Computed values

the orthorhombic ZrS₂(100) surface [Pca2₁, No. 29] (9.6 Å thick film) was studied in LDA, where its ionization potential (IP) equals 4.59 eV. Experimentally, ZrS2 (P-3m1) has an ionisation energy of 6.9 eV (single crystal, (001) face, photoemission threshold).
trigonal TiMoC [P3m1, No. 156] was studied in PBE, where its DOS within ~0.2 eV of E_F equals 0.632 states/eV per atom, its mean Fermi velocity ⟨v_F⟩ equals 1.981 10⁵ m/s, its stiffness matrix element C11 equals 397.9 GPa, its stiffness matrix element C12 equals 147.5 GPa, its stiffness matrix element C13 equals 114.2 GPa and its stiffness matrix element C33 equals 396.8 GPa.
Within PBEsol, the (001) surface of NbS2 [P42/mnm] (9.9 Å film) is found to have a DOS within ~0.2 eV of E_F of 0.422 states/eV per atom.
the baddeleyite TiO₂(001) surface (4.9 Å thick film) was studied in SevenNet-0 (machine-learned potential) (remark: doubtful: the cells may differ in a second way, such as a distortion that only some of them made, so their differences needn't come from the stated change), where its surface energy σ equals 0.47 J m⁻². Measurements on TiO2 (rutile, P42/mnm) find a mean surface energy of 2.2 J/m² (calorimetry).
the orthorhombic In₃PAsSb(100) surface [Imm2, No. 44] (10.9 Å thick film) was studied in PBEsol, where its electron affinity equals 4.16 eV.
A 2D sheet of rhombohedral ordered GaTe₀.₅Se₀.₅ [R3m, No. 160] (1 monolayer) was studied in PBE+D3(BJ), where its cleavage energy E_cl equals 0.31 J m⁻².
N substituting for O (N_O) (site 2 of 2) in tetragonal BaSrTi₂O₆ [I4mm, No. 107] (16.7% N-doped) was studied in PBEsol, where its cell parameter a equals 5.566 Å, its lattice constant c equals 7.989 Å, its average distance from the dopant site to its 2 nearest neighbors equals 2.015 Å and its change in cell volume per atom equals 1.276 %.
wurtzite BN was studied in LDA, where its cell parameter a equals 2.523 Å, its lattice constant c equals 4.175 Å, its ρ_calc equals 3.580 g/cm^3, its nearest-neighbor distance averaged over all atoms equals 1.548 Å and its mean N–neighbor distance (4 nearest neighbors) equals 1.552 Å. Measurements on BN (P63mc) find a = 2.55, c = 4.213 Å (w-BN, 298 K, X-ray structural analysis) and a density of 3.48 g/cm³ (wurtzite, 300 K).